| Crystal | Symmetry | System | Theory | Remark | Result | experiment |
|---|---|---|---|---|---|---|
| FeLaTeO6 | P312, no. 149 | - | r²SCAN+U | - | largest atomic magnetic moment 4.02 μ_B; saturation magnetisation μ_0M_s 0.00 T; energy change from FM to the most stable non-FM ordering -2 meV per magnetic atom | - |
| Be6Cd23GeSe30 | P1, no. 1 | - | HSEsol | - | computed energy band gap 1.20 eV | - |
| RbZn4B3O9 | P2/c, no. 13 | H at an interstitial site | the study of a defect (r²SCAN, against HSE06's band edges) | - | defect formation energy for a midgap Fermi level, minimized over the allowed atomic chemical potentials 0.62 eV | - |
| SnIrMg | F-43m, no. 216 | - | r²SCAN | - | magnetic moment 0.00 Bohr magnetons per atom | - |
| SnLi2I6 | P-31c, no. 163 | - | r²SCAN+rVV10 | - | ρ_calc 4.86 g/cm3; ΔE vs. competing phases 50 meV atom⁻¹; E_coh 2.49 eV/atom | - |
| ZrIn31Te16S32 | Cm, no. 8 | (11-1) facet | r²SCAN+rVV10 | - | specific surface energy 0.47 J/m2 | - |
| Ca3BN3 | P4/mmm | - | r²SCAN | - | V/N 14.6 Å^3/atom | volume 14.78 Å³/atom (diffraction) |
| MoLaO4 | P2_1/c, no. 14 | - | r²SCAN | - | V/N 13.4 Å^3/atom | - |
| SrGeO2 | Pmmn | - | r²SCAN+rVV10 | - | bulk modulus 45 GPa | - |
| RaMn2P2 | I4/mmm | - | r²SCAN | - | largest atomic magnetic moment 3.75 μ_B; saturation magnetisation μ_0M_s 0.00 T; energy change from FM to the most stable non-FM ordering -509 meV per magnetic atom | - |
| Ga2SiTe | I-42d, no. 122 | - | r²SCANh | - | computed direct band gap 1.66 eV; computed band gap in the presence of spin-orbit coupling 1.37 eV; ρ_calc 4.77 g/cm3; ΔE vs. competing phases 22 meV atom⁻¹ | - |
| Ge2Te3 | R-3, no. 148 | - | HSE06 | - | computed direct band gap 1.76 eV | - |
| Hg2MgTe3 | Cc, no. 9 | Zn at an interstitial site | the study of a defect (r²SCAN+rVV10, against HSE06's band edges) | - | defect formation energy for a midgap Fermi level, minimized over the allowed atomic chemical potentials 1.08 eV; energy to form the interstitial from its elemental reservoir at a mid-gap Fermi level 0.33 eV | - |
| Ba5Ge2N6 | C2/c, no. 15 | K-on-Ba substitution | r²SCAN, against HSE06's band edges | - | defect donor level below the conduction band edge 1.54 eV; deepest defect level measured from the nearest band edge 0.72 eV; dopant acceptor ionization energy EA − EV 0.72 eV | - |
| AlGa3Zr3 | C2/m, no. 12 | (312) facet | r²SCAN | - | specific surface energy 1.76 J/m2 | - |
| NdNaO2 | I4_1/amd, no. 141 | start: r²SCAN | G0W0 from r²SCAN | 4f levels left out | minimum direct band gap Eg (G0W0 on r2SCAN) 5.65 eV; energy of the minimum direct gap above Eg in r²SCAN-based G₀W₀ 0.04 eV | - |
| copper indium telluride | I-42d, no. 122 | (110) facet | r²SCAN | - | valence band maximum below the vacuum level 4.82 eV | - |
| Hf2N2S | P-3m1, no. 164 | - | derived from HSE06, and from the study of doping limits (r²SCAN, against HSE06's band edges) | - | energy difference between the n-type and p-type doping limits 2.63 eV | - |
| Pd4Te | Fdd2, no. 43 | (051) facet | r²SCAN | - | specific surface energy 1.09 J/m2 | - |
| PbZnLa | P6_3/mmc, no. 194 | (10-14) facet | r²SCAN | - | work function 3.69 eV | - |
| Zn2HgMgSe4 | I-42m, no. 121 | - | r²SCANh | - | computed direct band gap 2.01 eV; ρ_calc 5.56 g/cm3; ΔE vs. competing phases 17 meV atom⁻¹ | - |
| In2Ti2O7 | C2/m | (110) surface | band alignment in G0W0 (on r²SCAN's bands) | about 0.6 eV less on a face of like energy | ionization energy (G0W0) 8.84 eV; electron affinity from one-shot GW 3.56 eV; O₂/H₂O redox energy at pH 7 relative to the G0W0 quasiparticle VBM 3.59 eV | - |
| MoN16S15F48 | Cm, no. 8 | - | HSE06+D3 | - | V/N 15.8 Å^3/atom | - |
| W2CuYO8 | P2/c, no. 13 | - | HSE06 | - | magnetic moment 0.00 Bohr magnetons per atom | - |
| La5B2N6 | C2/m, no. 12 | - | r²SCAN | - | surface formation energy of the most favourable termination of the easiest face at the N-rich extreme 0.98 J/m2; N-rich-limit work function ϕ of the energetically favoured termination of the easiest-to-form face 1.64 eV | - |
| Sn2Au3Yb2 | R-3m, no. 166 | - | r²SCAN+rVV10 | - | bulk modulus 83 GPa | - |
| β-DyAl3 | R-3m | (02-27) surface | r²SCAN | - | work function 4.06 eV | - |
| SrMg7Ni16O32 | I-42m | - | r²SCAN+U | - | magnetic moment 0.29 Bohr magnetons per atom | - |
| Sn2Cu2La | P4/nmm, no. 129 | - | r²SCAN, for its lowest face | - | surface energy 0.97 J/m2; workfunction ϕ 4.04 eV | - |
| Cu2GeO3 | Cc | - | HSE06 | - | computed direct band gap 1.76 eV; computed band gap in the presence of spin-orbit coupling 1.66 eV; ρ_calc 5.32 g/cm3; ΔE vs. competing phases 139 meV atom⁻¹ | - |
| GaSiO3 | I4_1/a, no. 88 | - | HSE06 | - | computed energy band gap 4.37 eV | - |
| CdZn2O3 | Cmc21 | - | HSE06 | - | computed direct band gap 1.87 eV | - |